Calculated properties

Calculations on Pd3B (Pnma) with rev-vdW-DF2 yield an average volume per atom of 12.8 Å^3/atom. In experiments on Pd3B (Pnma), the volume is 12.49 Å³/atom (diffraction).
With rev-vdW-DF2//r2SCAN+rVV10, we obtain for the reaction Mo(C6H6)2 → C12H11Mo* + H* (by C-H scission, with the H going to the surface's N) on clean (100)-oriented TiN surface (1.16 nm² cell) (remark: not checked against measurements; a structure isn't fully relaxed) a reaction energy from the separated reactants to the adsorbed products of 0.19 eV.